At the PBEsol level, Bi2RuFeO6 in R3 (+0.8% uniaxial strain along [0001]) shows a calculated electronic band gap of 0.00 eV.
At the LDA level, CaZn2N2 in P2/m shows a calculated electronic band gap of 0.00 eV. When CaZn2N2 (crystalline CaZn2N2, P-3m1) is measured, the band gap is 1.9 eV (powder, 300 K, optical absorption).
According to LDA (VWN), Mg3ZnS4 in Pm-3m has a calculated electronic band gap of 0.00 eV.
According to HSE06@PBE, PbCdSSe in R3m has a calculated electronic band gap of 1.34 eV.
At the LAK level, ordered Si0.5Sn0.5 in I-4m2 shows a calculated electronic band gap of 0.00 eV.
According to PBE0@PBE, RbBSe3 in P21/c has a calculated electronic band gap of 3.25 eV.
At the PBE level, K3MoF6 in Fm-3m (at 10 GPa) shows a calculated electronic band gap of 1.76 eV.
According to GFN1-xTB (tight binding), GeSi7 in Pm (on the lattice of SnSi7) has a calculated electronic band gap of 0.50 eV.
According to PBE, La2RuAlO6 in I4/m (-1% biaxial strain in the (001) plane) has a calculated electronic band gap of 0.00 eV.
According to GW (G0W0@LDA), tetragonal lead titanate in P4mm has a calculated electronic band gap of 3.55 eV.
At the HSE06@PBE level, ordered Sn1.5Ge1.5N4 in P-6 shows a calculated electronic band gap of 1.72 eV.
At the mBJ level, K3TaO8 in I-42m shows a calculated electronic band gap of 5.52 eV.
At the LDA (VWN) level, AgCrTe2 in R3m shows a calculated electronic band gap of 0.00 eV.
According to PBE, ordered BaHf0.5Zr0.5O3 in Fm-3m (on the lattice of Ba2ZrTiO6) has a calculated electronic band gap of 3.60 eV.
According to PBE, RuNbO4 in Cmmm (+2.4% biaxial strain in the (001) plane) has a calculated electronic band gap of 0.00 eV.
According to HSE03, pyrite-type rhodium ditelluride has a calculated electronic band gap of 0.00 eV. In experiments on it, the band gap is 0 eV (a metal, no gap).
According to PBE+U, GdZnTl in P63/mmc (-0.8% biaxial strain in the (0001) plane) has a calculated electronic band gap of 0.00 eV.
According to LDA, Sc2Ge2Te5 in P-3m1 has a calculated electronic band gap of 0.64 eV.
According to r²SCAN, GeSi3O8 in Immm (+6.75% shear strain between [010] and [100]) has a calculated electronic band gap of 4.81 eV.
At the HSE03 level, an isolated sheet of PbHgSe2 (-1.5% biaxial strain in its plane) shows a calculated electronic band gap of 0.99 eV.
At the GW (G0W0@PBE) level, wurtzite zinc selenide in P63mc (started as wurtzite) shows a calculated electronic band gap of 2.17 eV. Experiment gives it a band gap of 2.8 eV (wurtzite, 300 K, direct).
According to HSE06@PBE, CsRbSiBrI5 in Imm2 (+1.6% biaxial strain in the (001) plane) has a calculated electronic band gap of 1.18 eV.
At the r²SCAN level, MgCdO2 in R-3m (on the lattice of MgZnO2) shows a calculated electronic band gap of 2.71 eV.
At the PBE level, Ti3Zn in Pmm2 (+1.5% biaxial strain in the (001) plane) shows a calculated electronic band gap of 0.00 eV.